DFT results

According to HSE06@PBE, spinel zinc aluminum sulfide has a calculated band gap of 3.42 eV. As measured, ZnAl2S4 (Fd-3m) has a band gap of 3.5 eV (single crystal, 300 K, optical absorption edge).
According to HSE06@PBE, ordered LiBr0.5Cl0.5 in P4/mmm, #123 has a calculated band gap of 6.90 eV.
At the HSE06@PBE level, antifluorite dirubidium sulfide (+2.25% [001] uniaxial strain) shows a calculated band gap of 2.88 eV.
At the r2SCAN meta-GGA level, CrB-type calcium monosilicide (at 4 GPa) shows a calculated band gap of 0.00 eV.
At the GW (G0W0 from PBE) level, w-boron nitride in P63mc, #186 (-3.6% biaxial strain in (10-10), no Poisson relaxation) shows a calculated band gap of 6.55 eV. Measurements on unstrained BN (phase not stated) find a band gap of 5.8 eV (298 K).
At the WC level, B6 Hf2 V1 in R-3m, #166 shows a calculated band gap of 0.00 eV.
According to TPSS, Pt1 Re1 in Pmma, #51 has a calculated band gap of 0.00 eV.
At the B3LYP level, ordered Sn0.5Ge0.25Si0.25 in P-4m2, #115 (uniaxially strained by +3% along [001], zero transverse strain) shows a calculated band gap of 0.70 eV.
At the HSE06 hybrid DFT level, cadmium(II) telluride (CdTe) (+1.6% [110] uniaxial strain) shows a calculated band gap of 1.51 eV. Experiment gives unstrained CdTe (F-43m) a band gap of 1.56 eV (bulk).
At the HSE06 hybrid DFT level, Al2 As3 B1 in I-4m2, #119 (biaxial ε∥ = -1.5%, (110) plane) shows a calculated band gap of 1.35 eV.
According to r2SCAN meta-GGA, C1 N2 Ti3 in P-3m1, #164 has a calculated band gap of 0.00 eV.
At the HSE06 hybrid DFT level, aluminium nitride (AlN) (biaxial ε∥ = +2%, (0001) plane) shows a calculated band gap of 5.06 eV. Experiment gives unstrained AlN (wurtzite, P63mc) a band gap of 6.0 eV (300 K).
At the PW91 level, zinc-blende GaAs in F-43m (-3% biaxial strain in the (001) plane, other dimensions held) shows a calculated band gap of 0.83 eV. When unstrained GaAs (zincblende, F-43m) is measured, the band gap is 1.42 eV (300 K, spectroscopic ellipsometry).
At the DFT (PBE) level, Au1 Ti1 in P4/nmm, #129 (constrained to the TiCu lattice) shows a calculated band gap of 0.00 eV.
According to HSE06@PBE, ferroelectric sodium nitrite (+2.25% [010]/[100] shear strain) has a calculated band gap of 4.31 eV. Experimentally, unstrained NaNO2 (Imm2) has an optical gap of 3.14 eV (single crystal, 298 K, approximate, optical absorption edge).
According to HSE06 hybrid DFT, SiSn in P-6m2 has a calculated band gap of 0.71 eV.